Simulation summary

Calculations on RbNiSbF6 [P3] with HSE06 yield a calculated band gap of 5.25 eV.
Calculations on TiRuIr6 [P4/mmm] with MACE-MPA-0 (machine-learned potential) yield a bulk modulus of 358 GPa.
With PBEsol, we obtain for chalcopyrite MgSiP2 (applied [100]–[001] shear of +0.75%) (remark: doubtful) a static dielectric constant of 11.4.
Calculations on Rh2ZnGa [P4/mmm] with PET-MAD-S 1.6 (machine-learned potential) yield a formation energy of -0.67 eV/atom.
With HSE06, we obtain for ZrNbN2 [P-6] (in the ZrWN2 lattice) a density of states within about 0.4 eV of the Fermi level of 0.319 states/eV per atom.
Calculations on FeAsO4 [I4_1md] with PBEsol yield a formation energy of -1.30 eV/atom. As measured, FeAsO4 (P21/c) has a formation enthalpy of -899 kJ/mol (298.15 K, calorimetry).
With PBEsol, we obtain for Li2InGaTe4 [I-4] (remark: without LO-TO splitting) a highest zone-center phonon frequency of 335 cm-1.
With r2SCAN-L, we obtain for Ta2NbRh [P4/mmm] a density of states within about 0.2 eV of the Fermi level of 0.755 states/eV per atom and a mean Fermi velocity of 3.910 10⁵ m/s.
Calculations on Mg2Si [P4/nmm] with HSE06 yield a density of states within about 0.2 eV of the Fermi level of 0.215 states/eV per atom.
With N12, we obtain for ordered Zn0.5Hg0.5Se0.25S0.5Te0.25 [Pm] a volume of 25.4 Å³/atom.
Calculations on Ta2Pd [P4/nmm] (+2.25% shear strain between [001] and [100]) with PBEsol+DMFT yield a largest lasting moment of a d shell in the paramagnet of 0.009 μB, a largest instantaneous moment of a d shell of 0.805 μB and a mass enhancement of the quasiparticles of 1.005.
Calculations on PtSeBr2 [P21/m] with TPSS yield a hole mass (harmonic mean over directions) of 1.183 m_e.